Calculated properties

PtNi3GeSi3 (space group Pm), +3% strain along the [100] axis, no transverse cell relaxation by DFT-PBE => theoretical energy gap 0.00 eV
GeI2, ultrathin sheet by DFT (LDA) => theoretical energy gap 2.00 eV
Bi2TiFeO6 (space group Amm2), biaxially strained by -4.5% in the (001) plane by DFT-PBE => theoretical energy gap 0.18 eV
spinel CuCo2Se4 (space group Fd-3m) by HSE03 => theoretical energy gap 0.00 eV
Sn4C3Ge (space group P3m1), (11-20) biaxial strain, ε_∥ = -3.6%, ε_⊥ = 0 by rev-vdW-DF2 => theoretical energy gap 0.00 eV
WTa2 (space group P-3m1) by RPBE => theoretical energy gap 0.00 eV
GeO2 (space group P4_2/mnm), in the TiO2 lattice by DFT-PBE => theoretical energy gap 0.39 eV [experimental value: unstrained GeO2 (rutile, P42/mnm): band gap 4.6 eV]
cubic ZrN, biaxially strained by +3% in the (110) plane by vdW-DF => theoretical energy gap 0.00 eV [experimental value: unstrained ZrN (Fm-3m): band gap 0 eV (a metal, no gap)]
19H-SiC (space group P3m1) by DFT-PBEsol => theoretical energy gap 1.85 eV [experimental value: SiC (8H, P63mc): band gap 2.86 eV (indirect, exciton gap)]
CaMg2Sb2 (space group P-3m1), +2.4% uniaxial strain along [1-100], other dimensions held by PBE0@PBE => theoretical energy gap 1.89 eV
GeSi3C6 (space group Cm), -1.2% biaxial strain in the (010) plane by DFT-r2SCAN => theoretical energy gap 0.00 eV
TiO2 (anatase), +1% strain along the [110] axis, no transverse cell relaxation by DFT-r2SCAN => theoretical energy gap 2.48 eV [experimental value: unstrained TiO2 (anatase, I41/amd): band gap 3.2 eV (bulk)]